Computed values

Formula & Symmetry & System & Theory & Remark & Result & measured \\
\hline
AlGaBP$_3$ & Imm2 & in the InAlBP$_3$ lattice & DFT-PBEsol & - & calculated minimum direct band gap 0.905 eV & - \\
Cu$_3$SrGe$_4$O$_{12}$ & Im-3 & +1% (001) biaxial strain & DFT-PBEsol & - & magnetic moment 0.15 Bohr magnetons per atom & - \\
Ni$_5$Ti & Cmmm & +1.5% (001) biaxial strain & hybrid DFT (HSE06) & - & volume per atom 11.2 A^3/atom & - \\
Ba$_2$C$_3$ & Pnnm & - & MACE-MPA-0 (machine-learned potential) & doubtful & volume per atom 23.3 A^3/atom & - \\
SbNO$_2$Cl$_6$ & Cmmm & - & HSE06+D3(BJ) & - & calculated minimum direct band gap 1.920 eV & - \\
Ti2PtSiGe & I4/m & - & hybrid DFT (HSE06) & - & calculated band gap 0.00 eV & - \\
Al$_2$Pt$_4$La & I4/mmm & - & DFT (r2SCAN) & - & volumetric mass density 13.23 g/cc; mean nearest-neighbour distance 2.747 angstrom; unit-cell edge length a 6.734 angstrom; lattice parameter c 5.387 angstrom; average distance from the Pt site to its 9 nearest neighbors 2.784 angstrom & - \\
beta-InSe & - & initial symmetry P63/mmc & PBEsol+D3(BJ) & - & E$_{form}$ -0.47 eV/atom & InSe (rhombohedral, R3m): formation enthalpy = -118 kJ/mol (298 K) \\
Ca$_2$Cu$_4$SiGeS$_8$ & Amm2 & - & DFT (LDA) & doubtful & electron effective mass 0.31 m0 & - \\
Pd$_3$Ti & Pmmn & - & MS0 & doubtful: it includes the strain energy of another functional's geometry & E$_{form}$ -0.70 eV/atom & Pd3Ti (P63/mmc): formation enthalpy = -260 kJ/mol (powder, direct synthesis calorimetry) \\
Ga$_4$Rh$_2$Mn & P4/mmm & - & hybrid DFT (HSE06) & - & volume per atom 15.2 A^3/atom & - \\
InNiPtMg & F-43m & - & PET-OMat-S (machine-learned potential) & - & volume per atom 16.0 A^3/atom & - \\
GaCsBr$_6$ & P1 & - & HSE06@PBE & - & calculated band gap 3.38 eV & - \\
Pb$_4$AuAgLa$_4$ & Cm & - & DFT-PBEsol & - & mean first-shell distance at the Pb site 2.933 angstrom & - \\
Hf3Ru4N7 & C2/m & - & DFT (r2SCAN) & - & mean density of states in a window of roughly ±0.4 eV centred on E$_F$ 0.537 states/eV per atom & - \\
TlLuSe$_2$ & R-3m & - & DFT-PBEsol & - & elastic constant C$_{33}$ 84.37 GPa; elastic constant C$_{44}$ 32.19 GPa; ν (Hill average) 0.253; longitudinal sound speed in the polycrystalline material 3.172 km s⁻¹; S-wave velocity of the polycrystalline material 1.824 km s⁻¹; elastic-constant Debye temperature T$_D$ 201.5 K & - \\
InBa$_8$N$_4$ & R-3m & - & PET-OMat-S (machine-learned potential) & without LO-TO splitting & highest Γ-point phonon frequency 310 1/cm & - \\
GaIn$_2$As$_3$ & C2/m & at 4 GPa & PBEsol+D3(BJ) & - & mean density of states in a window of roughly ±0.4 eV centred on E$_F$ 0.292 states/eV per atom & - \\
Pb$_2$Sn$_3$Si$_3$ & P3m1 & at 1 GPa & DFT (r2SCAN) & - & unit-cell edge length a 4.377 angstrom; lattice parameter c 14.43 angstrom; volumetric mass density 5.930 g/cc; mean nearest-neighbour distance 2.624 angstrom; shortest Pb nearest-neighbour distance 2.677 angstrom; maximum first-shell Pb–neighbour separation r$_{max}$ 2.910 angstrom & - \\
Al$_4$GaIn$_3$SbAs$_7$ & Pm & +2.4% (100) biaxial strain & PET-OMat-S (machine-learned potential) & - & energy relative to the unstrained structure 8.888 meV atom⁻¹; average in-plane stress (tensile positive) 2.209 GPa & - \\
WInN$_3$ & Pmc2$_1$ & +1% (001) biaxial strain & r²SCANh & - & calculated band gap 1.76 eV & - \\
BeCd2Te3 & Cmc21 & on the lattice of BeHg2Te3 & DFT-PBEsol & - & calculated minimum direct band gap 1.381 eV & - \\
Na$_2$GeN$_2$ & C2/m & - & hybrid DFT (HSE06) & doubtful & harmonic average of the effective mass of holes over crystal directions 1.837 m0 & - \\
TiTaRe2Mo2 & Imm2 & at 10 GPa & DFT (LDA) & - & mean density of states in a window of roughly ±0.2 eV centred on E$_F$ 1.101 states/eV per atom & - \\
In$_2$Rh & Fm-3m & - & PET-MAD-S 1.6 (machine-learned potential) & - & longitudinal sound speed in the polycrystalline material 3.915 km s⁻¹; S-wave velocity of the polycrystalline material 1.644 km s⁻¹; elastic-constant Debye temperature T$_D$ 200.3 K & - \\
SnAlFe & I4mm & biaxially strained by +2.25% in the (001) plane, cell otherwise fixed & SOGGA11 & - & calculated band gap 0.00 eV & - \\
Al$_2$CuCo & I4/mmm & ε = +2% along [110], all other strain components zero & PET-OMAD-S (machine-learned potential) & - & energy relative to the unstrained structure 2.700 meV atom⁻¹; uniaxial stress (tension positive) 3.527 GPa & - \\
Hf$_2$N$_2$O & C2/m & biaxially strained by +2% in the (001) plane, cell otherwise fixed & DFT-PBEsol & - & calculated minimum direct band gap 2.226 eV & - \\
LaClAt$_2$ & R3m & +1% (0001) biaxial strain & N12-SX & - & calculated band gap 2.79 eV & - \\
SnSi$_5$Ge$_6$ & C222 & - & GFN1-xTB (tight binding) & - & electron effective mass 0.28 m0 & - \\
SiP$_2$O$_6$F$_2$ & P-3 & biaxially strained by +1.5% in the (0001) plane, cell otherwise fixed & HLE16 & doubtful & harmonic average of the effective mass of holes over crystal directions 3.339 m0 & - \\
SnNbS$_2$Se$_2$ & P-3m1 & -0.5% (0001) biaxial strain & HSE06+D3(BJ) & - & calculated band gap 0.00 eV & - \\